- Al9Nb2TaTi4 (#47), (010) biaxial strain, ε = +2%: PET-OMat-S (machine-learned potential) volume 16.8 Å³ per atom
- BiAg3 (#221): optB88-vdW volume 21.2 Å³ per atom
- 24R-SiC, uniaxial strain ε = -0.75% along [0001]: DFT-LDA volume 10.2 Å³ per atom; vs observed: unstrained SiC (24-layer polytype, R3m): volume = 10.37 Å³/atom (diffraction)
- ordered In0.25Ga0.75P (#160), (11-20) biaxial strain, ε = +0.8%: GFN1-xTB (tight binding) volume 23.4 Å³ per atom
- Zn2VAsO7 (C2/m), C2/m order with 0% unlike pairs: PET-OMat-S (machine-learned potential) volume 12.6 Å³ per atom
- BiSn2ScO6 (#44), (001) biaxial strain, ε = -3%: DFT (PBE) volume 15.2 Å³ per atom
- ordered In0.5Al0.5P0.5As0.5 (#160), (0001) biaxial strain, ε = +1%: GFN1-xTB (tight binding) volume 23.9 Å³ per atom
- ordered AlSe0.5S0.5 (#160): PBE+D3 volume 23.4 Å³ per atom
- ordered MoS0.25Se1.75 (#6), uniaxial strain ε = -1% along [100]: rVV10 volume 20.9 Å³ per atom
- AgK2AsI6 (#225), at 2 GPa: DFT (PBE) volume 37.2 Å³ per atom
- ZnCd2Pt (#123), uniaxial strain ε = +1% along [001]: DFT (PBEsol) volume 17.2 Å³ per atom
- NiAs-type CrTe: DFT (PBE) volume 23.3 Å³ per atom; vs observed: volume = 21.31 Å³/atom (diffraction)
- Al2CoTi3C (#227): DFT (PBE) volume 13.3 Å³ per atom
- Zn2Ta (#194), (0001) biaxial strain, ε = +2%: PET-MAD-S 1.6 (machine-learned potential) volume 14.9 Å³ per atom
- O3-type CrNaS2: SevenNet-0 (machine-learned potential) volume 18.1 Å³ per atom; vs observed: volume = 17.67 Å³/atom (4 K, diffraction)
- NaCl-type SrS: DFT (PBEsol) volume 26.7 Å³ per atom; vs observed: volume = 27.14 Å³/atom (diffraction)
- B20 CoSi (P213), -0.5% biaxial strain in the (001) plane: DFT-LDA volume 10.2 Å³ per atom
- AuAg2Sn (P-6m2): DFT (PBEsol) volume 18.8 Å³ per atom
- ordered Ga0.5Al0.5P (#160), (0001) biaxial strain, ε = +3.6%: PET-OMAD-S (machine-learned potential) volume 21.4 Å³ per atom
- TaNbGa6 (P4/mmm), -1.5% biaxial strain in the (001) plane: PET-OMat-S (machine-learned potential) volume 15.7 Å³ per atom
- HgPbTe2 (#166): DFT (PBE) volume 31.9 Å³ per atom
- MgNi4S6 (R-3), -1.5% uniaxial strain along [0001]: PET-OMAD-S (machine-learned potential) volume 14.2 Å³ per atom
- ordered Ge0.125Si0.875 (#8), (001) biaxial strain, ε = +2.4%: DFT (PBEsol) volume 21.1 Å³ per atom
- SnVSe4 (#164), ferromagnetic order: PBE+D3(BJ) volume 22.4 Å³ per atom
- SnCd7 (#123): DFT (PBEsol) volume 21.8 Å³ per atom
- ordered Sn0.2Si0.8 (#160), (0001) biaxial strain, ε = -1.2%: DFT (PBEsol) volume 22.2 Å³ per atom
- Sn3ZnTe4 (#221): SevenNet-0 (machine-learned potential) volume 30.5 Å³ per atom
- HfGeO4 (P-4m2): SevenNet-l3i5 (machine-learned potential) volume 10.8 Å³ per atom; vs observed: HfGeO4 (I41/a): volume = 10.34 Å³/atom (diffraction)
- rutile (TiO2), at 5 GPa: DFT (PBE) volume 10.4 Å³ per atom; vs observed: TiO2 (P42/mnm) at ambient pressure: volume = 10.40 Å³/atom (diffraction)
- Ga3PAs2 (#186): DFT (PBEsol) volume 21.8 Å³ per atom
- ordered Ga0.75Al0.25P0.25As0.75 (#8): PET-MAD-S 1.6 (machine-learned potential) volume 22.2 Å³ per atom
- hexagonal MoP, (0001) biaxial strain, ε = -1.2%: DFT (PBEsol) volume 13.9 Å³ per atom; vs observed: unstrained MoP (P-6m2): volume = 14.35 Å³/atom (diffraction)